At the GGA-PBEsol level, Cu2SnGeP4 [I-4] shows a DOS within ~0.2 eV of E$_{F}$ of 0.481 states/eV per atom.
At the SCAN level, CSi$_{3}$ [P$\bar{4}$m2] shows a DOS within ~0.2 eV of E$_{F}$ of 0.083 states/eV per atom.
According to DFT-LDA, Ag$_{2}$Al$_{3}$ [I4/mmm] (on the lattice of Ru2Al3) has a DOS within ~0.2 eV of E$_{F}$ of 0.393 states/eV per atom.
At the HSE level, BaPtZn$_{2}$Si [I4mm] shows a DOS within ~0.2 eV of E$_{F}$ of 0.333 states/eV per atom.
According to GGA-PBEsol, HfAu4Si [Cmmm] has a DOS within ~0.2 eV of E$_{F}$ of 0.220 states/eV per atom, a ħω_p (directional average) of 4.022 eV and an orientationally averaged ρλ figure of merit of 22.81 10⁻¹⁶ Ω m².
At the WC level, Mg4LaY [F-43m] shows a DOS within ~0.2 eV of E$_{F}$ of 1.069 states/eV per atom.
According to r²SCAN+D4, Mg$_{6}$Al$_{2}$N [Fm$\bar{3}$m] has a DOS within ~0.2 eV of E$_{F}$ of 0.411 states/eV per atom.
According to OFR2, NbZrGe$_{2}$As$_{2}$ [P4mm] (on the lattice of HfZrGe2As2) has a DOS within ~0.2 eV of E$_{F}$ of 0.269 states/eV per atom.
At the HSE level, In<sub>3</sub>Cu<sub>3</sub>NbTa [P4mm] shows a DOS within ~0.2 eV of E$_{F}$ of 0.375 states/eV per atom.
At the DFT-LDA level, B$_{3}$GaP$_{4}$ [P3m1] shows a DOS within ~0.2 eV of E$_{F}$ of 0.109 states/eV per atom.
According to OFR2, L12 TiPd3 [Pm-3m] (+1.5% biaxial strain in the (111) plane, other dimensions held) (remark: doubtful: the average over energy may be far from the value at the Fermi level itself, and can even change the other way) has a DOS within ~0.2 eV of E$_{F}$ of 0.535 states/eV per atom.
At the HSE06+D3(BJ) level, Zr$_{3}$S$_{5}$Te [P3m1] (+3% uniaxial strain along [11-20]) shows a DOS within ~0.2 eV of E$_{F}$ of 0.136 states/eV per atom, an energy relative to the unstrained structure of 7.527 meV per atom and a uniaxial stress (tension positive) of 3.504 GPa.
According to GGA-PBEsol, YPd$_{2}$Al$_{3}$ [P6/mmm] has a DOS within ~0.2 eV of E$_{F}$ of 0.422 states/eV per atom.
According to rev-vdW-DF2, Mg$_{5}$Cu$_{3}$ [Cmmm] (on the lattice of Mg5Au3) has a DOS within ~0.2 eV of E$_{F}$ of 0.315 states/eV per atom.
According to DFT-LDA, body-centered cubic Mo (+1.6% biaxial strain in the (111) plane, other dimensions held) has a DOS within ~0.2 eV of E$_{F}$ of 0.635 states/eV per atom, an average electron speed at the Fermi level of 7.887 10⁵ m/s, a ħω_p (directional average) of 8.729 eV, an ab-plane unscreened plasma frequency of 8.734 eV, an intraband plasma energy for polarisation parallel to the c axis of 8.721 eV and an orientationally averaged ρλ figure of merit of 5.918 10⁻¹⁶ Ω m². As measured, Mo (Im-3m) has a product of resistivity and mean free path of 7.7 10⁻¹⁶ Ω m² (film, 295 K, by Fuchs' model, Fuchs-Sondheimer fit of resistivity against thickness). As measured, unstrained Mo (Im-3m) has a plasma energy of 7.2 eV (295 K, Drude fit), a plasma energy of 7.46 eV (Drude fit by eye to infrared optical constants) and a plasma energy of 5.78 eV (from infrared Drude fit, optical).
According to HSE, Ti3Ir2Pt [P4/mmm] (+2.4% biaxial strain in the (001) plane) has a DOS within ~0.2 eV of E$_{F}$ of 0.795 states/eV per atom, an energy relative to the unstrained structure of 18.38 meV per atom and a mean biaxial stress (tension positive) of 7.722 GPa.